DFT results

When Cu4Fe3Ni in P-4m2 is calculated with PBEsol, the net magnetic moment μ is 1.05 μ_B/atom. When Cs2CrClBr5 in I4mm (spins alternating (001) planes) is calculated with HSE06, the net magnetic moment μ is 0.00 μ_B/atom. We ran PBEsol on rutile chromium(IV) oxide (remark: not the ground state) and found that its net magnetic moment μ is 0.00 μ_B/atom. As measured, CrO2 (P42/mnm) has a saturation moment per atom of 0.67 μB (approximate). We ran r2SCAN on TiFe₆Ge₄Si₂ in P6/mmm, No. 191 (+1.5% uniaxial strain along [1-100]) and found that its net magnetic moment μ is 0.00 μ_B/atom. We ran HSE06 on Mn₂HgS₂Te in Imm2, No. 44 (remark: not the ground state) and found that its net magnetic moment μ is 1.67 μ_B/atom. We ran PBEsol on MnAu₃In in P2₁/m, No. 11 and found that its net magnetic moment μ is 0.81 μ_B/atom. We ran PBEsol on ZrMn₂Zn₃ in P4/mmm, No. 123 (-1% biaxial strain in the (001) plane) and found that its net magnetic moment μ is 0.00 μ_B/atom. We ran r2SCANh on GdCdAsO in P4/nmm, No. 129 (-2.4% biaxial strain in the (001) plane) and found that its net magnetic moment μ is 1.75 μ_B/atom. We ran LDA on VFeRhPt in Pmmm, No. 47 (at 12 GPa) and found that its net magnetic moment μ is 0.00 μ_B/atom. When URh₂Si₂ in Fmmm, No. 69 is calculated with PBEsol, the net magnetic moment μ is 0.00 μ_B/atom. When Cu₂ZnO₄ in Fd3̄m, No. 227 is calculated with r2SCAN, the net magnetic moment μ is 0.57 μ_B/atom. When MnFe in Cmmm, No. 65 (-2.4% biaxial strain in the (010) plane) is calculated with r2SCAN (remark: doubtful: it relaxed to a cell whose proportions differ from the given one's by over 8%), the net magnetic moment μ is 3.17 μ_B/atom. We ran r2SCAN on CrIr₃ in P6₃/mmc, No. 194 (+0.75% uniaxial strain along [0001]) and found that its net magnetic moment μ is 0.24 μ_B/atom. We ran PBEsol on PrTiGe in P4/nmm (remark: doubtful: the cells may be in different spin or electronic states, so their differences needn't come from the stated change) and found that its net magnetic moment μ is 0.79 μ_B/atom. When NaCuMnSe₂ in Cm, No. 8 (-1.6% biaxial strain in the (001) plane) is calculated with PBEsol, the net magnetic moment μ is 0.00 μ_B/atom. When D019 WCo₃ (-1.2% biaxial strain in the (0001) plane) is calculated with HSE06, the net magnetic moment μ is 0.63 μ_B/atom. We ran r2SCAN on FeCo₄Pd₂Pt₃ in Pmm2, No. 25 and found that its net magnetic moment μ is 1.31 μ_B/atom. When uranous-uranic oxide in P6̄2m, No. 189 (started as Amm2) is calculated with PBEsol+SOC (remark: doubtful: differences from other cells or methods may come from unequal k-meshes, smearings or other settings), the net magnetic moment μ is 0.13 μ_B/atom. We ran SOGGA on MnGaGe in P4/nmm, No. 129 (-2% biaxial strain in the (001) plane) and found that its net magnetic moment μ is 0.58 μ_B/atom. Experiment gives unstrained MnGaGe (P4/nmm) a net moment of 0.553 μB/atom (at 4.2 K, from the saturation magnetisation). We ran r2SCAN on Ti₂Fe₂Ir₄CoNi₃Ga₄ in Fmm2, No. 42 and found that its net magnetic moment μ is 0.45 μ_B/atom. We ran PBEsol on KLiIrCl₆ in P312, No. 149 and found that its net magnetic moment μ is 0.11 μ_B/atom. When H₈Fe₃P₂O₁₂ in P2₁/c, No. 14 is calculated with PBEsol+SOC, the net magnetic moment μ is 0.48 μ_B/atom. When HfTi₂VO₈ in C222, No. 21 (-0.8% biaxial strain in the (100) plane) is calculated with r2SCAN, the net magnetic moment μ is 0.08 μ_B/atom. We ran vdW-DF2 on Mn4Co8ZnIn3 in Pm-3m (+1% biaxial strain in the (110) plane) and found that its net magnetic moment μ is 0.99 μ_B/atom.